rutile GeO2 (space group P42/mnm) (under an applied pressure of 3 GPa) was studied in r²SCAN, where its V/N equals 9.2 Å³ per atom. When GeO2 (P42/mnm) at ambient pressure is measured, the volume is 9.26 Å³/atom (diffraction).
Within PET-OMAD-S (machine-learned potential), LiInO2 (space group I41/amd) (-1% uniaxial strain along [001]) is found to have a V/N of 10.9 Å³ per atom.
trigonal Al2Ga3In3As8 (space group P3m1) (biaxially strained by -2.4% in the (0001) plane) was studied in GGA-PBE, where its V/N equals 24.9 Å³ per atom.
Within GGA-PBE, trigonal GeSi5C6 (space group P31m) (biaxially strained by +1% in the (10-10) plane) is found to have a V/N of 11.0 Å³ per atom.
Within GGA-PBEsol, WMoRu2Co4 (space group Amm2) (+3% biaxial strain in the (001) plane) is found to have a V/N of 12.5 Å³ per atom.
VCoSi (space group F-43m) was studied in GGA-PBE, where its V/N equals 13.3 Å³ per atom. As measured, VCoSi (Pnma) has a volume of 12.23 Å³/atom (293 K, diffraction).
orthorhombic NiCoSi2 (space group Pmn21) (biaxially strained by -1% in the (100) plane) was studied in PET-OMat-S (machine-learned potential), where its V/N equals 11.9 Å³ per atom.
hexagonal Al3Zr3C5 (space group P63/mmc) (-1% strain applied along the [1-100] axis) was studied in PET-OMat-S (machine-learned potential), where its V/N equals 12.2 Å³ per atom.
Within GGA-PBE, cubic TiSiO4 (space group F-43m) is found to have a V/N of 21.1 Å³ per atom.
Within PBEsol+D3(BJ), orthorhombic ordered In0.8Al0.2Sb (space group Imm2) (under an applied pressure of 2 GPa) is found to have a V/N of 31.6 Å³ per atom.
Within MACE-MPA-0 (machine-learned potential), anti-Ruddlesden-Popper Ba4Sb2O (space group I4/mmm) is found to have a V/N of 37.2 Å³ per atom. When it is measured, the volume is 33.55 Å³/atom (diffraction).
Within Tersoff (force field), 4H-Si (space group P63/mmc) is found to have a V/N of 20.0 Å³ per atom. In the lab, Si (Fd-3m) shows a volume of 20.02 Å³/atom (diffraction).
tetragonal Pb4HgNi (space group I422) was studied in SevenNet-0 (machine-learned potential), where its V/N equals 26.1 Å³ per atom.
Within PET-OMat-S (machine-learned potential), rhombohedral NiCoSi4 (space group R-3m) (biaxially strained by +2% in the (0001) plane) is found to have a V/N of 13.3 Å³ per atom.
Within CHGNet 0.3.0 (machine-learned potential), 14H-SiC (space group P3m1) (biaxially strained by +0.5% in the (10-10) plane) is found to have a V/N of 10.5 Å³ per atom. In experiments on unstrained SiC (P3m1), the volume is 10.35 Å³/atom (diffraction).
hexagonal ZrTaN2 (space group P-6) was studied in GGA-PBEsol, where its V/N equals 12.1 Å³ per atom.
Within GGA-PBEsol, monoclinic Si4C (space group C2/m) (under an applied pressure of 3 GPa) is found to have a V/N of 15.6 Å³ per atom.
Within GGA-PBE, beta-Zr (space group Im-3m) (at 0.5 GPa) is found to have a V/N of 22.7 Å³ per atom. Measurements on Zr (Im-3m) at ambient pressure find a volume of 23.72 Å³/atom (diffraction).
C16 CuAl2 (biaxially strained by +1% in the (001) plane) was studied in EAM (force field), where its V/N equals 14.9 Å³ per atom. In the lab, unstrained CuAl2 (I4/mcm) shows a volume of 14.96 Å³/atom (diffraction).
Nb2NiCo3 (space group P63/mmc) was studied in GGA-PBEsol, where its V/N equals 12.3 Å³ per atom.
IrInBi (space group F-43m) was studied in r²SCAN, where its V/N equals 23.2 Å³ per atom.
trigonal AlGaIn2N4 (space group P3m1) (P3m1 ordering, 10% unlike pairs) was studied in GGA-PBEsol, where its V/N equals 13.2 Å³ per atom.
trigonal ZnCoTe2 (space group P-3m1) (-1.5% strain applied along the [11-20] axis) was studied in RPBE, where its V/N equals 21.1 Å³ per atom.
Within GGA-PBEsol, monoclinic VTiTa2C4 (space group C2/m) is found to have a V/N of 10.2 Å³ per atom.